Simulation summary

Crystal & Space group & Case & measured & Theory & Remark & Result \\
\hline
PtCoHf2Si4 & Pm, monoclinic & - & - & MACE-MPA-0 (machine-learned potential) & doubtful: it relaxed to a cell whose proportions differ from the given one's by over 8% & volume 15.6 A^3/atom \\
CoCe2O4 & I4/mmm, tetragonal & - & - & MACE-MPA-0 (machine-learned potential) & - & volume 13.3 A^3/atom \\
BYNO & Fm-3m, cubic & -0.5% isotropic strain within the (111) plane & - & PBE & - & strain-induced change in total energy 0.589 meV atom⁻¹; mean in-plane stress σ_∥ (positive = tensile) -1.188 GPa \\
Tm2Cr3Ir9As7 & P-6 & - & - & PBE & - & volume 16.2 A^3/atom \\
Ni2PtFe & Pmmm, orthorhombic & +2.4% isotropic strain within the (001) plane & - & LDA & - & length of lattice vector a 2.644 Å; lattice constant b 3.557 Å; c-axis length 5.066 Å; ρ 12.84 g/cm³; nearest-neighbor distance averaged over all atoms 2.461 Å; distance from platinum to the closest atom in its first coordination shell 2.533 Å \\
lead metastannate & P4mm, tetragonal & - & PbSnO3 (Fd-3m): volume 15.39 Å³/atom (diffraction) & r2SCAN+rVV10 & - & volume 13.6 A^3/atom \\
GaCo2Fe & Cmmm, orthorhombic & - & GaCo2Fe (Fm-3m): saturation moment per atom 1.292 μB & PBEsol & - & magnetic moment 1.26 Bohr magnetons per atom \\
ordered ZrS1.5Se0.5 & P3m1, trigonal & - & - & PET-OMat-S+D3(BJ) (machine-learned potential) & - & frequency of the lowest Γ-point optical mode (negative values denote imaginary frequencies) 33.74 cm⁻¹ \\
ordered Ga0.25Al0.75P0.5As0.5 & Pm, monoclinic & -1% isotropic strain within the (001) plane & - & PBE & - & frequency of the lowest Γ-point optical mode (negative values denote imaginary frequencies) 87.62 cm⁻¹; mean high-frequency relative permittivity 9.503; n_∞ (orientational average) 3.083 \\
Ta3S4 & C2/m, monoclinic & uniaxial strain ∥ [100]: +2% & - & r²SCAN & - & theoretical energy gap 0.00 eV \\
Cu2LiAgTe2 & P-3m1, trigonal & - & - & WC & - & D(E) averaged from about 0.2 eV below to about 0.2 eV above E_F 0.069 states/eV per atom \\
chromium(III) selenide & R-3, rhombohedral & uniaxial strain ∥ [0001]: +2.25% & - & SevenNet-0 (machine-learned potential) & - & strain-induced change in total energy 1.829 meV atom⁻¹; uniaxial normal stress (compression negative) 1.288 GPa \\
Bi2Y & Cmce, orthorhombic & applied [001]–[100] shear of +5.4% & - & PBEsol & - & D(E) averaged from about 0.4 eV below to about 0.4 eV above E_F 0.441 states/eV per atom; strain-induced change in total energy 1.095 meV atom⁻¹; τ_shear 0.130 GPa \\
Cu2Pt & C2/m, monoclinic & at the lattice parameters of PtNi2 & - & PBE & - & D(E) averaged from about 0.2 eV below to about 0.2 eV above E_F 0.434 states/eV per atom \\
AlCuLa2 & P4/mmm, tetragonal & - & - & vdW-DF-cx & - & volume 24.8 A^3/atom \\
Cs2ClBr & P4/mmm & - & - & PBE & - & frequency of the lowest Γ-point optical mode (negative values denote imaginary frequencies) 29.40 cm⁻¹; mean high-frequency relative permittivity 2.845; n_∞ (orientational average) 1.687; linear birefringence (e-ray index minus o-ray index) -0.003 \\